Computed values

MACE-MPA-0 (machine-learned potential) predicts that Al4HfZrC5 (R3m) has a lowest zone-center optical phonon frequency (negative if imaginary) of 90.22 cm^-1.
PBE+D3(BJ) predicts that tetragonal BiOCl (P4/nmm) has a static εr of 40.0.
LDA gives InCuO (C2/c) (remark: doubtful: the average over energy may be far from the value at the Fermi level itself, and can even change the other way) a near-Fermi-level density of states (DOS, window half-width ≈ 0.4 eV) of 0.207 states/eV per atom.
PBEsol predicts that orthorhombic Gd₃La₃Ga₂O₁₀ (Fmm2) has an orientationally averaged effective hole mass (harmonic average) of 1.029 m₀ and a largest on-site spin moment of 6.756 μ_B.
Stillinger-Weber (force field) gives rhombohedral Zn₂SSe (R3m) a volume of 21.4 Å3/atom.
r2SCAN gives trigonal NiCu₂Al₃ (P3̄m1) (remark: doubtful: it includes the strain energy of another functional's geometry) an E_f of -0.38 eV/atom.
r2SCAN+D3(BJ)-ATM gives tetragonal KBa₄P₃O (I4/mcm) a single-crystal elastic constant C33 of 71.71 GPa, a single-crystal elastic constant C44 of 19.65 GPa, a ν_VRH of 0.252, a polycrystalline longitudinal sound velocity of 3.785 km/s, a polycrystalline transverse sound velocity of 2.179 km/s and a θD from the mean sound velocity of 234.1 K.
r2SCAN predicts that cubic CuCoAl₂ (Fm3̄m) has an E_f of -0.33 eV/atom.
PBE+D3(BJ) predicts that hexagonal InAlS₃ (P6₃/mmc) (remark: without LO-TO splitting) has a highest Γ-point phonon frequency of 447 cm^-1.
PBEsol gives hexagonal GeSnO₄ (P6̄m2) (remark: doubtful) an orientationally averaged effective hole mass (harmonic average) of 4.913 m₀.
PET-MAD-S 1.6 (machine-learned potential) predicts that wurtzite GaN (P63mc) (+1% biaxial strain in the (0001) plane) has a volume of 11.5 Å3/atom. Measurements on unstrained GaN (P63mc) find a volume of 11.52 Å³/atom (diffraction).
PBE gives CsCl-type FeRh a volume of 13.6 Å3/atom. Experimentally, FeRh (Pm-3m) has a volume of 13.41 Å³/atom (diffraction).
PBEsol predicts that hexagonal Zr₃Sn₃N₈ (P6̄) (remark: doubtful) has a volume of 16.9 Å3/atom.
MACE-MPA-0 (machine-learned potential) gives rhombohedral KYS₂ (R3̄m) (uniaxially strained by +1.5% along [11̄00]) an E(ε) − E(0) of 1.354 meV/atom and a stress along the uniaxial loading direction (positive for tension) of 1.104 GPa.
PBE predicts that tetragonal Hf₂RuNi (P4/mmm) has an E_f of -0.58 eV/atom.
PBEsol gives orthorhombic HfZr₂TiO₈ (C222) (+1.6% [001] uniaxial strain, lateral dimensions fixed) a mean nearest-neighbour distance of 2.017 Å, a shortest Zr–X distance (X in the first shell) of 2.046 Å and a longest Zr–neighbour distance in the first coordination sphere of 2.165 Å.
PBE gives cubic Li₂CdPb (F4̄3m) (remark: doubtful) a Fermi-surface average of vF of 7.504 10⁵ m/s.
PET-OMat-S (machine-learned potential) gives tetragonal Lu₆GaAlC₂ (P4/mmm) an E_f of -0.54 eV/atom.
PBE gives orthorhombic YAl₃N₄ (Cmmm) (biaxially strained by -1.5% in the (001) plane) an a-axis lattice constant of 6.048 Å, a cell length b of 8.443 Å, a lattice parameter c of 3.104 Å, a density of 4.732 g/cm³, a mean nearest-neighbour distance of 2.067 Å and a shortest Al–X distance (X in the first shell) of 1.975 Å.
PBEsol predicts that rhombohedral Ga₇N₄P₃ (R3m) (uniaxially strained by +3% along [0001]) has an E(ε) − E(0) of 8.808 meV/atom and a stress along the uniaxial loading direction (positive for tension) of 6.396 GPa.
vdW-DF-C09 predicts that Bi2Sb2Se3Te3 (Cm) (at 4.5 GPa) (remark: doubtful: the gap is so narrow that the bands may be crossed or inverted) has a theoretical direct gap Eg,dir of 0.094 eV.
PBE gives alpha-Na₂IrO₃ (biaxially strained by -3% in the (001) plane) a longest Na–neighbour distance in the first coordination sphere of 2.476 Å and a strain component in the direction normal to (001) of 2.253 %.
r2SCAN+D3(BJ) predicts that CdSn3O4 (Pmm2) has a volume of 16.8 Å3/atom.
HSE06@PBE predicts that an atomically thin sheet of Sb₄Se₃S₃ has a theoretical direct gap Eg,dir of 1.917 eV.